DFT results

compound & symmetry & functional & result & measured \\
\hline
K3As7 & R3m & GGA-PBE & formation energy -0.3 eV per atom & - \\
KAgCdS2 & Cmme & HSEsol & computed band gap 2.6 eV & KAgCdS2 (alloy, P-3m1): band gap = 1.92 eV (diffuse reflectance) \\
Lu2O2Se & P-3m1 & GGA-PBE & magnetic moment 0.0 μB per atom & - \\
CoRhO4 & Fdd2 & r²SCAN & formation energy -1.0 eV per atom & - \\